[HSE06@PBE] Cs₂PbSnI₆ [No. 123]: theoretical band-gap energy = 1.3 eV [experimental value: CsPb0.5Sn0.5I3 (alloy, Pnma): band gap = 1.34 eV (film, optical absorption)]
[DFT-PBE] TeCrO₆ [No. 6], at the lattice parameters of WCrO₆: theoretical band-gap energy = 0.4 eV
[DFT-PBEsol] NaLi₂H₃ [No. 164], +1% uniaxial deformation along [112̄0]: theoretical band-gap energy = 3.6 eV
[PW91] ZrHfSiGe [No. 47]: theoretical band-gap energy = 0.0 eV
[DFT-r2SCAN] rutile vanadium dioxide [No. 136]: theoretical band-gap energy = 0.0 eV [experimental value: VO2 (P21/c): band gap = 0.6 eV (298 K)]
[rev-vdW-DF2] Ge₂Si₅C₅ [No. 156], under 1 GPa: theoretical band-gap energy = 0.0 eV
[DFT-PBEsol] Pt₅PdGe₂Si [No. 38], under 6 GPa: theoretical band-gap energy = 0.0 eV
[GW (G0W0 from PBE)] LaYGeI₂ [No. 160]: theoretical band-gap energy = 0.6 eV
[DFT-PBEsol] WHfS4 [P-6m2]: theoretical band-gap energy = 0.0 eV
[HSE03] Ta₃VO₁₀ [No. 6]: theoretical band-gap energy = 2.8 eV
[DFT-HSE06] GeSSe, 2D sheet: theoretical band-gap energy = 0.8 eV
[HSEsol] ScSbO4 [Cmmm]: theoretical band-gap energy = 3.0 eV
[HSE06@PBE] SnGe3Se4 [Pm], -2% uniaxial strain along [100]: theoretical band-gap energy = 1.0 eV
[TPSS] InAu2Sb3 [P3m1], at 1.5 GPa: theoretical band-gap energy = 0.0 eV
[DFT-PBE] IrOTe [No. 156]: theoretical band-gap energy = 0.0 eV
[DFT-PBE] CuAu-ordered Al₀.₅In₀.₅As [No. 115], -0.8% uniaxial deformation along [110]: theoretical band-gap energy = 0.7 eV
[HSE06@PBE] cubic cesium germanium bromide [No. 221]: theoretical band-gap energy = 1.3 eV
[HSEsol] MoCrO₅S [No. 6], ε_biax = -0.5% in the (001) plane: theoretical band-gap energy = 2.1 eV
[DFT-HSE06] silicon carbide (SiC) [No. 187], +1% uniaxial deformation along [11̄00]: theoretical band-gap energy = 2.5 eV [experimental value: unstrained SiC (hexagonal, P63mc): band gap = 2.86 eV (single crystal)]
[r2SCAN+D3(BJ)] WMoSe₂Te₂ [No. 187], ε_biax = +0.5% in the (0001) plane: theoretical band-gap energy = 0.3 eV
[rev-vdW-DF2] NiBrCl [Cc], on the lattice of PdBrCl (remark: doubtful: the gap is so narrow that the bands may be crossed or inverted): theoretical band-gap energy = 0.0 eV
[DFT (LDA)] BaHfNi₄Al₆ [No. 191], -2% uniaxial deformation along [11̄00]: theoretical band-gap energy = 0.0 eV
[DFT-PBE] ordered ZrS₁.₂₅Se₀.₇₅, 2D sheet, +0.8% in-plane biaxial strain: theoretical band-gap energy = 0.8 eV
[DFT-PBE] Co₆TiSiGe₅ [No. 183], +1.5% axial strain along [0001] at fixed cross-section: theoretical band-gap energy = 0.0 eV
[HSE06@PBE] ordered In₀.₅Ga₀.₅Te, 2D sheet: theoretical band-gap energy = 1.9 eV
[DFT-r2SCAN] hafnium diselenide (HfSe₂), 2D sheet, at the lattice parameters of TiSe₂: theoretical band-gap energy = 0.2 eV
[rev-vdW-DF2] ordered W₀.₅Mo₀.₅Se₂ [No. 187], ε_biax = +1% in the (0001) plane: theoretical band-gap energy = 0.7 eV [experimental value: W0.5Mo0.5Se2 (monolayer, P63/mmc): optical gap = 1.65 eV (monolayer, 12 K, photoluminescence)]
[DFT-PBE] Cr2HF [P-4m2] (remark: not the ground state): theoretical band-gap energy = 0.0 eV
[DFT-HSE06] BaMg₂P₂ [No. 164]: theoretical band-gap energy = 1.8 eV
[HSE06@PBE] BaHfO2F2 [R3m], at 1.5 GPa: theoretical band-gap energy = 6.4 eV
[DFT-r2SCAN] Li₇TaO₆ [No. 146], -1.5% uniaxial deformation along [0001]: theoretical band-gap energy = 5.0 eV
[HSE06@PBE] magnesium orthosilicate (Mg₂SiO₄) [No. 164], +2% uniaxial deformation along [0001]: theoretical band-gap energy = 6.5 eV [experimental value: unstrained Mg2SiO4 (forsterite, Pnma): optical gap = 7.5 eV (single crystal, onset of absorption, possibly excitonic, band gap may be higher, optical transmission)]